Computed values

HSE06 predicts that K5Cu7O6 (Immm) has an E_form of -0.89 eV atom⁻¹.
r²SCAN predicts that ordered Sn0.5Si3.5N5 (P21/m, #11) has a magnetic moment per atom of 0.00 μB per atom.
r²SCAN predicts that Ca2HgGe (Fm-3m) has a density of 5.82 g/cc, an energy relative to competing phases of 9 meV atom⁻¹ and a cohesive energy of 2.80 eV atom⁻¹.
HSE06 gives ordered Mg2.75Hg0.25As2 (C2, #5) a calculated minimum direct band gap of 1.66 eV.
r2SCAN, from the Fermi surface gives Zr4Hf2KAs3Te6 (Amm2, #38) an average plasma frequency of 2.25 eV.
r2SCAN+rVV10 predicts that W2VSe2S2 (P-1, #2) has a max. atomic moment of 2.25 Bohr magnetons, a net magnetization of 0.00 T and an energetic preference for ferromagnetism over the lowest-lying alternative ordering of -145 meV per magnetic atom.
HSE06+D3 predicts that BONH2 (P212121, #19) has a calculated bandgap energy of 5.67 eV.
r2SCAN+rVV10 gives GaAl2As3 (P63mc) a magnetic moment per atom of 0.00 μB per atom.
r2SCAN+rVV10 gives Sb3AsO6 (P21) a modulus of elasticity in shear of 15 GPa and an elastic modulus (E) of 36 GPa.
r²SCAN predicts that Mn4CdS5 (I4/m, #87) has a magnetic moment per atom of 0.00 μB per atom.
a learned potential, Reuss's bound at 300 K, on a structure that the potential relaxed and DFT didn't gives YBO3 (R-3c, #167) a KR (300 K, MLIP) of 143.8 GPa. In the lab, YBO3 (monoclinic pseudo-vaterite, C2/c) shows a bulk modulus of 164 GPa (high-pressure powder XRD).
r2SCAN+U predicts that CuBe3CoO5 (R3m) has a volume of 8.0 Å^3/atom.
r²SCAN gives delta-WO3 a lattice contribution to the thermal conductivity at 300 K, maximized over direction (Boltzmann equation, r2SCAN functional) of 8.77 W/(m·K).
Boltzmann equation in r2SCAN+rVV10 gives Te4S (P3221, #154) (temperature: 300) an average lattice thermal conductivity at 300 K from the Boltzmann transport equation with r2SCAN of 1.12 W/(m·K), a lattice contribution to the thermal conductivity along the least conducting axis at 300 K, calculated by solving the BTE with the r²SCAN functional of 0.83 W/(m·K), a lattice thermal conductivity anisotropy ratio κ_max/κ_min at 300 K (BTE, r2SCAN) of 2.07, a mean phonon Γ/ω at 300 K (r2SCAN BTE) of 2.49 % and a ratio of coherence conductivity κc to total lattice thermal conductivity κL at 300 K (BTE with the r2SCAN functional) of 11.08 %.
r²SCAN predicts that GaNiHf (P-62m, #189) has a bulk modulus K of 163 GPa.
HSE06 predicts that Rb5PdO2Te (P4/mmm) has a calculated bandgap energy of 1.74 eV.